Calculated properties

Within r2SCAN, Li2CuSiP (Imm2) is found to have a magnetization M of 0.0 μB per atom.
Within PBE, CaZr2TaP4 (calcium zirconium tantalum phosphide) (R-3m) is found to have a mean atomic volume of 19 Å3/atom.
Cs2AgYCl6 (Fm-3m) was studied in HSE06, where its theoretical direct band gap equals 5.72 eV.
the Ag-Hg-Pb compound AgHgPb4 (I422) was studied in r2SCAN, where its formation energy equals 0.0 eV atom⁻¹.
Within r²SCAN with independent particles and HSE06's gap, at long wavelengths, Hg3GaSn2F9 (mercury gallium tin fluoride) (P-1) is found to have a long-wavelength birefringence in the independent-particle approximation of 0.568 and a static refractive index in the independent-particle approximation of 2.03.
LaPdAs (lanthanum palladium arsenide) (P63/mmc) was studied in r2SCAN, where its theoretical density equals 7.90 g/cm^3, its cohesive energy Ec equals 5.03 eV atom⁻¹ and its electronic density of states at the Fermi level N(EF) equals 0.12 per eV per atom.
Ti4CCl4 (P-3m1) was studied in optB86b-vdW, where its theoretical density equals 3.77 g/cm^3, its E_compound − E_competing phases equals 0 meV per atom and its electronic density of states at the Fermi level N(EF) equals 0.26 per eV per atom.
Re3SnAs6 (rhenium tin arsenide) (I4/mmm) (element: Sn) was studied in r²SCAN+rVV10, harmonic, where its single-axis r.m.s. atomic displacement √⟨u²⟩ of Sn at T = 298 K (r2SCAN with van der Waals correction) equals 0.063 Å.
CaCd2 (Fd-3m) was studied in r2SCAN, where its width of the hyperbolic energy window equals 0.00 eV, its chroma in the L*a*b* color space equals 9, its lightness in CIE L*a*b* colour space equals 90, its color coordinate a* equals -7, its CIE b* equals 6 and its minimum ħω_p over polarizations equals 5.90 eV.
LaCuAl4Ge2 (lanthanum copper aluminum germanide) (P4/mmm) was studied in PBEsol, where its formation energy equals -0.4 eV atom⁻¹.
Within r²SCAN, of the electrons alone, rhombohedral Bi2Se3 (R-3m) is found to have a birefringence of 0.950 and a refractive index n of 3.907.
BiSeCl (C2/m) was studied in HSE06, where its theoretical direct band gap equals 2.26 eV.
RbNa2BN2 (Immm) was studied in r2SCAN, where its theoretical density equals 2.93 g/cm^3, its E_compound − E_competing phases equals 149 meV per atom and its cohesive energy Ec equals 3.61 eV atom⁻¹.
Within r²SCAN with the coupling to phonons, Tb3As2S (Immm) is found to have a r2SCAN Sommerfeld coefficient of 4.14 mJ/(mol K²).
Within r2SCAN, the Y-Rh-Cd compound Y2Rh2Cd (P4/mbm) is found to have a formation energy of -0.7 eV atom⁻¹.
Measurements on InGaS3 (P61) find a band gap of 2.73 eV (imaging spectroscopic ellipsometry). InGaS3 (indium gallium sulfide) (Ama2) was studied in HSE06, where its theoretical energy band gap equals 2.6 eV.
Within r2SCAN, CaTi2N3 (P-3m1) is found to have a theoretical density of 4.56 g/cm^3, an E_compound − E_competing phases of 12 meV per atom and an electronic density of states at the Fermi level N(EF) of 0.29 per eV per atom.
Within r2SCAN, Zr6TcPb2 (P-62m) is found to have a formation energy of -0.3 eV atom⁻¹.
Within r2SCAN, TiP-type HfAs (P63/mmc) is found to have a mean atomic volume of 20 Å3/atom.
Within r2SCAN, La6IrCu (Amm2) is found to have a formation energy of -0.3 eV atom⁻¹.
Within r²SCAN, static, by perturbation theory, SrZnSnS4 (Ama2) is found to have a d_powder(ω = 0) of 10.13 pm/V and a directional maximum of static d_SHG for like polarizations of 15.33 pm/V.
Mg(NH2)2 (Ibam) was studied in HSE06, where its theoretical direct band gap equals 4.14 eV.
Within a calculation of effective masses (r²SCAN on HSE06's structure, without spin-orbit coupling), Sr2AlSbO6 (P4/mmm) is found to have an average effective mass of holes of 1.39 m0, an electron effective mass for density of states calculations of 0.37 m0, a lightest principal electron mass of 0.37 m0, an electron effective mass in the heaviest direction of 0.41 m0, an interband spacing to the next-higher band at the electron band edge of 3.72 eV and a hole DOS mass of 2.85 m0.
Within r²SCAN+rVV10, Y6PtBr10 (yttrium platinum bromide) (P-1) is found to have a formation energy of -1.9 eV atom⁻¹.